[RPBE] TaV (P21/m), (100) facet, 8.3 Å thick layer (remark: doubtful: it includes the strain energy of another functional's geometry): surface energy per unit area = 2.64 J m-2
[DFT-PBEsol] TaNb2V3N6 (Amm2): mean density of states in a window of roughly ±0.4 eV centred on EF = 0.314 states/eV per atom, TaNb5N6–TaV5N6 mixing energy (P-62m endmembers as reference) = 20.91 meV per atom
[HSE06+D3(BJ)] GeSiO4 (Cmmm): computed maximum gap around the Fermi energy = 4.945 eV, computed energy gap between occupied and unoccupied states = 4.945 eV
[DFT-PBEsol] LaAu (Cmcm): enthalpy of formation = -0.79 eV atom⁻¹
[DFT (r2SCAN)] SnSi3S8 (C2): computed band gap Eg = 2.65 eV
[DFT-PBE] Cd5SeTe4 (R3m): enthalpy of formation = -0.48 eV atom⁻¹
[DFT-PBE] titanium monoboride (Pnma): atomic volume = 10.7 Å3/atom; vs experimental value: volume 10.67 Å³/atom (diffraction)
[BLYP] SnSi3 (Pmn21), (100) facet, film thickness: 6.0 Å, termination: H: computed min. direct gap = 1.572 eV
[hybrid DFT (HSE06)] Hf3Se5S, Te(S) in a sheet, site fraction 1/4: computed maximum gap around the Fermi energy = 1.328 eV, computed energy gap between occupied and unoccupied states = 1.328 eV
[PBE0@PBE] Al5Ga3Te4Se4, 2D slab (remark: doubtful): EA = 3.23 eV
[SevenNet-0 (machine-learned potential)] Ca4Bi2O (I4/mmm), (100) facet, 4.7 Å thick layer: surface energy per unit area = 0.51 J m-2
[DFT-PBE] Ba3CaBi4S8F4, 2D slab (remark: doubtful): EA = 4.47 eV
[DFT-PBEsol] SnSi4Ge11 (Pm): atomic volume = 22.7 Å3/atom
[DFT (r2SCAN)] B2 CoAl (Pm-3m), (110) surface, 8.0 Å film: mean density of states in a window of roughly ±0.2 eV centred on EF = 0.597 states/eV per atom
[PET-MAD-S 1.6 (machine-learned potential)] AuCuAl2 (P21/m), (100) facet, 18.6 Å thick layer: surface energy per unit area = 1.25 J m-2
[DFT-PBE] Ti2Sn2S7Se (P3m1), Al(Sn) (site 2 of 2), site fraction 1/6 (remark: doubtful: the moment doesn't fit the electron count, so bands are partly filled on this k-mesh): net μ_spin per cell = 0.614 Bohr magnetons, largest atomic spin magnetic moment = 0.051 Bohr magnetons
[DFT-PBEsol] NaScZn4N4 (P2/m): a = 5.774 Å, lattice parameter b = 3.343 Å, c-axis lattice parameter = 5.821 Å, theoretical density = 5.698 g cm⁻³, average nearest-neighbor distance ⟨dNN⟩ = 2.062 Å, β (conventional cell) = 90.66 degrees
[PET-OMat-S (machine-learned potential)] WSiC2 (P3m1), (11-20) facet, 4.6 Å thick layer: surface energy per unit area = 2.04 J m-2
[hybrid DFT (HSE06)] β-silicon nitride, (0001) facet, 4.4 Å thick layer: computed band gap Eg = 2.51 eV; vs experimental value: bulk Si3N4 (Fd-3m): band gap 5.05 eV
[DFT (LDA)] AlCu (P-6m2): mean density of states in a window of roughly ±0.2 eV centred on EF = 0.234 states/eV per atom, average vF = 8.657 10⁵ m/s
[DFT (r2SCAN)] hexagonal antiperovskite Ba3NBi: atomic volume = 34.4 Å3/atom
[DFT-PBEsol] WTeMo2O12 (Cm): maximum zone-centre vibrational frequency of the computational cell = 1017 cm^-1
[hybrid DFT (HSE06)] LaYP2O8 (I-4m2) (remark: doubtful: it includes the strain energy of another functional's geometry): YPO4–LaPO4 mixing energy (I41/amd endmembers as reference) = 23.30 meV per atom
[rev-vdW-DF2] CdCl2-type nickel(II) chloride (R-3m), 2D slab, 2-layer slab: VBM depth below vacuum = 6.64 eV